Simulation summary

Q: What does rVV10 give for Hf2Se4Te2Zr (space group P3m1) (keeping the ZrPt2Se4Te2 lattice)?
A: The lowest optical phonon at the zone centre (negative if imaginary) is 36.00 cm⁻¹.

Task: estimate the optB88-vdW result for BaO3Pt (space group Cmcm).
Answer: volume 14.1 Å³/atom

Q: What does PET-OMat-S (machine-learned potential) give for Ag4BaSb4Sr3 (space group C2/m)?
A: The shear modulus (Hill average) is 23.62 GPa, the Young's modulus (Hill average) is 59.08 GPa, the Poisson's ratio (Hill average) is 0.251, the longitudinal speed of sound in a polycrystal is 3.416 km/s, the transverse speed of sound in a polycrystal is 1.970 km/s and the elastic Debye temperature is 209.6 K.

Task: estimate the MACE-MPA-0 (machine-learned potential) result for LaPbO2Br (space group I4mm) (+1% biaxial strain in the (001) plane).
Answer: energy relative to the unstrained cell 1.708 meV/atom and mean in-plane stress, positive in tension 1.194 GPa

Q: What does PET-OMat-S (machine-learned potential) give for AgCaPd (space group Imma)?
A: The bulk modulus is 74 GPa.

Q: What does r²SCAN give for MgBi2ZrO6 (space group R-3)?
A: The static dielectric constant is 55.7.

Q: What does PET-OMat-S (machine-learned potential) give for B4Ga3Sb7 (space group R3m)?
A: The shear modulus (Hill average) is 35.41 GPa, the Young's modulus (Hill average) is 89.82 GPa, the elastic constant C11 is 109.1 GPa, the elastic constant C12 is 30.51 GPa, the elastic constant C13 is 42.70 GPa and the elastic constant C33 is 138.3 GPa.

Task: estimate the r²SCAN result for GaRh3 (space group P63/mmc).
Answer: volume 13.8 Å³/atom

Q: What does r²SCAN+rVV10 give for MoS6V2 (space group R-3)?
A: The volume is 17.4 Å³/atom.

Task: estimate the r²SCAN result for AuMg4 (space group I4/mmm).
Answer: density of states within about 0.2 eV of the Fermi level 0.329 states/eV per atom

Q: What does r²SCAN give for Mg6TeS5 (space group Pm)?
A: The mean electron effective mass is 0.27 m_e.

Task: estimate the HSE result for BiCu2LiS4 (space group I-42m) (+1.5% isotropic strain within the (001) plane).
Answer: lowest optical phonon at the zone centre (negative if imaginary) 69.28 cm⁻¹

Task: estimate the HSE result for MgNa2Se4Sn (space group I-4) (at 1 GPa).
Answer: computed smallest direct gap 2.744 eV

Q: What does GGA-PBEsol give for Al5P2As2Sb (space group Imm2)?
A: The lowest optical phonon at the zone centre (negative if imaginary) is 61.80 cm⁻¹, the mean lattice thermal conductivity at 300 K is 22.81 W/(m K) and the mean lattice thermal conductivity at 300 K with a single isotope of each element is 22.96 W/(m K).

Q: What does PET-OMat-S (machine-learned potential) give for Al6NbNi2W3 (space group R3m)?
A: The shear modulus (Hill average) is 110.7 GPa, the Young's modulus (Hill average) is 273.1 GPa, the highest zone-centre vibration of the computed cell is 557.8 cm⁻¹, the energy of mixing from W2NiAl3 and Nb2NiAl3 in the R-3m structure is -5.418 meV/atom, the Poisson's ratio (Hill average) is 0.234 and the longitudinal speed of sound in a polycrystal is 5.951 km/s.

Q: What does LDA give for CdPb2SnTe4 (space group P4mm)?
A: The density of states within about 0.2 eV of the Fermi level is 0.141 states/eV per atom.

Q: What does HSE give for In2Ge2O7 (space group P21/c)?
A: The density is 5.718 g/cm³, the mean distance to the nearest neighbour is 1.806 Å, the lattice constant a is 4.955 Å, the lattice constant b is 10.49 Å, the lattice constant c is 5.476 Å and the β of the conventional cell is 96.56 °.

Task: estimate the r²SCAN result for WRh3 (space group P63/mmc).
Answer: volume 14.0 Å³/atom
In experiments on WRh3 (P63/mmc), the volume is 14.00 Å³/atom (diffraction).

Task: estimate the GGA-PBEsol result for GaRu2Sc3 (space group P4/mmm).
Answer: lowest optical phonon at the zone centre (negative if imaginary) 99.83 cm⁻¹, resistivity from phonons at 300 K (in the basal plane) 8.390 μΩ cm, resistivity from phonons at 300 K (along c) 16.30 μΩ cm, electron-phonon coupling constant λ 0.278 and electrons' mean free path at 300 K 12.49 nm

Q: What does GGA-PBEsol give for Ag2B2TeS2Se (space group C2) (+1.2% biaxial strain in the (001) plane)?
A: The energy relative to the unstrained cell is 1.701 meV/atom and the mean in-plane stress, positive in tension is 1.250 GPa.

Q: What does MACE-MPA-0 (machine-learned potential) give for NiPtTiZn (space group I-4m2)?
A: The formation energy is -0.65 eV/atom.

Task: estimate the GGA-PBEsol result for CCu2LaRu2 (space group P4/mmm).
Answer: elastic constant C33 219.2 GPa, elastic constant C44 46.99 GPa, Poisson's ratio (Hill average) 0.329, longitudinal speed of sound in a polycrystal 5.456 km/s, transverse speed of sound in a polycrystal 2.756 km/s and elastic Debye temperature 373.7 K

Task: estimate the MACE-MPA-0 (machine-learned potential) result for GaIr3Ti2 (space group P4/mmm).
Answer: formation energy -0.73 eV/atom

Task: estimate the B3PW91 result for CuLiO4Sr2 (space group P4/mmm) (keeping the LiSr2AgO4 lattice).
Answer: computed band gap 1.96 eV